Simulation summary

C20H19NO4S (space group P1) was studied in DFT-r2SCAN, where its r2SCAN gap without the coupling equals 2.40 eV.
monoclinic molybdic anhydride (space group Pc, no. 7) was studied in DFT-r2SCAN, where its r2SCAN gap without the coupling equals 2.60 eV. Experiment gives MoO3 (orthorhombic layered, Pnma) a band gap of 3.0 eV.
Within DFT-r2SCAN, cubic Cs2TlScF6 (space group Fm-3m, no. 225) is found to have a r2SCAN gap without the coupling of 5.57 eV.
monoclinic Cs2Zn2Si8O19 (space group C2, no. 5) was studied in DFT-r2SCAN, where its r2SCAN gap without the coupling equals 5.03 eV.
orthorhombic calcium silicon nitride (space group Cmce, no. 64) was studied in DFT-r2SCAN, where its r2SCAN gap without the coupling equals 2.60 eV. As measured, CaSiN2 (Pbca) has an optical gap of 4.5 eV (at an unstated temperature, by diffuse reflectance).
Within DFT-r2SCAN, ZnMoO4 (space group P21/c) is found to have a r2SCAN gap without the coupling of 3.65 eV. When ZnMoO4 (P2/c) is measured, the band gap is 3.17 eV (powder, diffuse reflectance).
Within DFT-r2SCAN, matlockite-type barium fluoride iodide is found to have a r2SCAN gap without the coupling of 4.46 eV.
trigonal tribarium diantimonide (space group P-3m1, no. 164) was studied in DFT-r2SCAN, where its r2SCAN gap without the coupling equals 0.44 eV.
Within DFT-r2SCAN, trigonal KTa(PO4)2 (space group P-3, no. 147) is found to have a r2SCAN gap without the coupling of 4.20 eV.
tetragonal Cs3TlF6 (space group I4/mmm, no. 139) was studied in DFT-r2SCAN, where its r2SCAN gap without the coupling equals 3.92 eV.
monoclinic Li4BeBr6 (space group Cc, no. 9) was studied in DFT-r2SCAN, where its r2SCAN gap without the coupling equals 5.57 eV.
orthorhombic Na(ClO2)F2 (space group Cmcm, no. 63) was studied in DFT-r2SCAN, where its r2SCAN gap without the coupling equals 3.81 eV.
monoclinic C14H12ClNO (space group Pc, no. 7) was studied in DFT-r2SCAN, where its r2SCAN gap without the coupling equals 2.62 eV.
Within DFT-r2SCAN, monoclinic Pb4O2SBr2 (space group C2/m, no. 12) is found to have a r2SCAN gap without the coupling of 2.09 eV.
Within DFT-r2SCAN, trigonal ordered Mg0.5Cd0.5Te (space group P3m1, no. 156) is found to have a r2SCAN gap without the coupling of 1.89 eV.
Within DFT-r2SCAN, Ba3SnTa2O9 (space group P-3m1) is found to have a r2SCAN gap without the coupling of 1.87 eV.